DFT results

Measurements on the (111) surface of Ag (Fm-3m) find a work function of 4.46 eV ((111) face). When face-centered cubic elemental silver (111) (d_slab = 11.7 Å) is calculated with PBE+D3, the electron work function is 4.5 eV.
When P substituting for C (site 2 of 3) in WTi4C5 in R-3m (20% P) is calculated with DFT-PBE, the density of states within about 0.4 eV of the Fermi energy is 0.376 states/eV per atom.
When Ti substituting for Hf (3-fold site) in Hf8C5 in R-3m (1 in 16) is calculated with DFT-PBEsol, the density of states within about 0.4 eV of the Fermi energy is 0.414 states/eV per atom.
When Fe2B (I4/mcm) is measured, the ordered moment is 1.9 μB (tetragonal CuAl2-type, for Fe). When Fe2B in I4/mcm is calculated with DFT-PBE, the density of states within about 0.4 eV of the Fermi energy is 0.857 states/eV per atom, the spin polarization near the Fermi level is -7.75 % and the largest local magnetic moment (spin contribution) is 1.683 Bohr magnetons.
When AgCuNiSn in Pmn21 is calculated with MACE-MPA-0 (machine-learned potential), the bulk modulus B0 is 105 GPa.
When monoclinic cobalt monogermanide (100) in C2/m (d_slab = 11.6 Å) is calculated with DFT-PBE, the electron work function is 4.5 eV.
When a freestanding sheet of VSnSeS3 is calculated with DFT-PBE (remark: doubtful: the average over energy may be far from the value at the Fermi level itself, and can even change the other way), the density of states within about 0.4 eV of the Fermi energy is 0.455 states/eV per atom.
When trirutile-type magnesium ditantalate (001) (d_slab = 9.2 Å) is calculated with DFT-PBE (remark: doubtful: it includes the strain energy of another functional's geometry), the surface energy γ is 1.9 J/m².